Computed values

At the LDA (VWN) level, orthorhombic Hf4C3O [Cmmm] shows an electronic density of states near the Fermi level (within about 0.2 eV) of 0.227 states/eV per atom.
At the B1WC level, orthorhombic lanthanum scandium oxide [Imma] shows a computed minimum direct band gap of 5.412 eV. When LaScO3 (Pnma) is measured, the band gap is 6.0 eV (onset of optical conductivity).
According to HSE06 hybrid DFT, monoclinic ordered Cd0.5Zn0.5Se0.75Te0.25 [C2] has a computed Eg of 1.81 eV.
According to WC, trigonal Ca2YTe3 [P-3m1] has an electronic density of states near the Fermi level (within about 0.2 eV) of 0.291 states/eV per atom.
At the rMS-RPBEl level, cubic NbCo2Ag [Fm-3m] shows a cell volume per atom of 13.5 Å^3/atom.
According to MS0, tetragonal Cs2ScCl5 [P4/mmm] has a cell volume per atom of 36.5 Å^3/atom.
At the LDA (VWN) level, HfCrAl6 [P4/mmm] shows a net spin moment of 0.17 μB/atom.
According to rev-vdW-DF2, orthorhombic tellurium [P2_12_12_1] has an electronic density of states near the Fermi level (within about 0.4 eV) of 0.488 states/eV per atom.
According to PBEsol+DMFT, Zn5Mn2Sb [I4mm] (remark: not the ground state) has a largest long-lived d-shell local moment in the paramagnetic state of 3.304 μ_B and a largest instantaneous d-shell magnetic moment of 3.465 μ_B.
At the MS1 level, V2PdLi [P4/mmm] (remark: doubtful) shows an average electron speed at the Fermi level of 3.014 10⁵ m/s.
According to mTASK, monoclinic RbCr5S8 [C2/m] (biaxially strained by +0.5% in the (001) plane) has a maximum site-projected spin moment of 3.417 μ_B.
At the HSE06 hybrid DFT level, cubic Ca2AlNbO6 [Fm-3m] shows a compression modulus of 193 GPa.